DFT results

- rhombohedral molybdenum trichloride (space group R-3c): PBEsol (remark: not the ground state) cell volume per atom 21.7 Å3/atom; vs experiment: MoCl3 (C2/c): volume = 22.32 Å³/atom (diffraction)
- cubic K2NaP (space group F-43m): LDA cell volume per atom 24.7 Å3/atom
- CuAu-type copper gallium diselenide: LDA cell volume per atom 21.5 Å3/atom; vs experiment: CuGaSe2 (I-42d): volume = 21.76 Å³/atom (293 K, diffraction)
- monoclinic Sn2TiSe4Te2 (space group C2/m), at 6 GPa: LDA cell volume per atom 22.7 Å3/atom
- monoclinic Nb2Se5 (space group C2/m): PBEsol (remark: doubtful) cell volume per atom 29.8 Å3/atom
- monoclinic SrAsH (space group P21/m), +1.6% biaxial strain in the (010) plane: PET-OMAD-S (machine-learned potential) cell volume per atom 21.8 Å3/atom
- cubic platinum disulfide (space group Fd-3m): GFN1-xTB (tight binding) cell volume per atom 20.6 Å3/atom; vs experiment: PtS2 (P-3m1): volume = 18.26 Å³/atom (diffraction)
- rhombohedral CdZn4O5 (space group R3m), +3% biaxial strain in the (0001) plane: HSE06 cell volume per atom 13.2 Å3/atom
- trigonal Pb5SnS5Se (space group P3m1), +2.4% biaxial strain in the (0001) plane: r2SCAN cell volume per atom 27.4 Å3/atom
- trigonal SrLaZn2Si2 (space group P-3m1): PBEsol cell volume per atom 22.4 Å3/atom
- trigonal SnGeSiO6 (space group P312): revPBE0 cell volume per atom 9.6 Å3/atom
- tetragonal Zr4PdAu (space group P4/mmm): SOGGA cell volume per atom 19.8 Å3/atom
- orthorhombic ZrMoN2 (space group Pmmn): PBEsol cell volume per atom 10.8 Å3/atom
- hexagonal MnAu5 (space group P-62m): r2SCAN+rVV10 cell volume per atom 16.9 Å3/atom
- tetragonal AlB4N5 (space group I-4m2), -1.5% biaxial strain in the (001) plane: GFN1-xTB (tight binding) cell volume per atom 6.8 Å3/atom
- Ir2InAl (space group P4/mmm): AM05 cell volume per atom 14.9 Å3/atom